First-principles data

Compound & Symmetry & System & measured & Method & Remark & Result \\
\hline
WMoSe4 & - & 2D sheet & - & GGA-PBEsol & - & lattice constant a 3.242 Å; b-axis lattice constant 5.887 Å; average nearest-neighbor distance ⟨dNN⟩ 2.529 Å; thickness t measured between outermost atomic centres 3.742 Å; average nearest-neighbor distance around Se (CN = 3) 2.554 Å \\
alumotantite (AlTaO4) & - & - & volume = 10.06 Å³/atom (diffraction) & GGA-PBEsol & - & atomic volume 10.0 Å3/atom \\
trigonal MgHg2S2Se(11-20) surface & P3m1 & 8.5 Å thick & - & HSE06@PBE & - & CBM depth below vacuum 4.43 eV \\
PdPtBr2Cl2 & - & 2D sheet & - & r²SCAN+D3(BJ)-ATM+SOC & doubtful: it includes the strain energy of another functional's geometry & formation energy per atom -0.48 eV per atom \\
rhombohedral LuAlO3 & R3c & - & - & LDA & - & electron band mass 0.37 m0 \\
monoclinic SeS11 & C2 & - & - & B3LYP & - & calculated band gap Eg 3.03 eV \\
trigonal TiSnS4 & P-3m1 & neutral S-on-Sn antisite, (0001) biaxial strain ε = -1.2%, 24-atom cell, relative to the pure elements & - & SevenNet-l3i5+D3(BJ) (machine-learned potential) & - & formation energy E_f 3.12 eV \\
trigonal TaSiC2 & P3m1 & neutral Si vacancy defect (site 2 of 2), +1.5% biaxial epitaxial strain on (0001) (ordered-phase indexing), 32-atom simulation cell & - & PW91 & - & mean density of states in a window of roughly ±0.4 eV centred on EF 0.295 states/eV per atom \\
trigonal InGa2PAs2(11-20) surface & P3m1 & 4.0 Å thick & - & GGA-PBEsol & - & CBM depth below vacuum 3.69 eV \\
Sn2Si3Ge5 & Cm & - & - & GGA-PBE & - & average nearest-neighbor distance around Sn (CN = 4) 2.645 Å \\
rhombohedral HgZnSeTe & R3m & - & - & GGA-PBEsol & - & lattice constant a 4.321 Å; c-axis length 21.05 Å \\
orthorhombic HfZrSn2S8 & C222 & - & - & r²SCAN & doubtful: the cell and its end members may not have kept one structure & enthalpy of mixing ΔH_mix from the I-4m2 end members ZrSnS4 and HfSnS4 0.092 meV/atom \\
rhombohedral SnZnSe2 & R3m & 2D sheet, 4L & - & PET-OMat-S+D3(BJ) (machine-learned potential) & - & cleavage energy 0.38 J/m^2 \\
monoclinic HfTiZr2Si4O16 & C2 & - & - & MACE-MPA-0 (machine-learned potential) & - & atomic volume 9.9 Å3/atom \\
SbTaS2Se2 & P-6m2 & I substituting for S, 25% I & - & LDA & - & mean density of states in a window of roughly ±0.4 eV centred on EF 0.562 states/eV per atom \\
MnZn3S4 & Pm-3m & - & - & PET-OMat-S (machine-learned potential) & - & bulk elastic modulus 82 GPa \\
MnP-type NiGe(100) surface & - & 5.3 Å thick & - & MACE-MPA-0 (machine-learned potential) & - & specific surface energy 1.41 J/m^2 \\
tetragonal K2SbNbO6 & P4/mmm & W atom occupying a Nb lattice site, 1 out of 4 & - & GGA-PBEsol & doubtful & ΔE_sub 1.60 eV \\
trigonal Pt6Ge2Si & P31m & neutral Ge vacancy defect, 27-atom host supercell & - & LDA & - & mean density of states in a window of roughly ±0.4 eV centred on EF 0.386 states/eV per atom \\
GeSiN2O & - & (100) thin film, ~10 Å thick, indexed on the ordered crystal's axes, outermost N replaced by P & - & PBE0@PBE & - & CBM depth below vacuum 2.99 eV \\
epsilon-Ti2N & P42/mnm & (100) surface, 19.8 Å film & - & PBE+rVV10L & - & vacuum work function 3.42 eV \\
YAuSn & - & (10-10) thin film, thickness: approx. 8 Å & - & r²SCAN & - & vacuum work function 4.57 eV \\
GeSb2Se4 & - & neutral Sb vacancy defect (site 2 of 2) in a sheet, 28-atom host supercell & - & rev-vdW-DF2 & - & thickness t measured between outermost atomic centres 10.39 Å; mean outward relaxation of the nearest neighbours around the defect -0.060 Å; maximum atomic displacement in the host lattice 0.250 Å \\
InGaP2 & P3m1 & - & - & PET-OMat-S (machine-learned potential) & - & formation energy per atom -0.29 eV per atom \\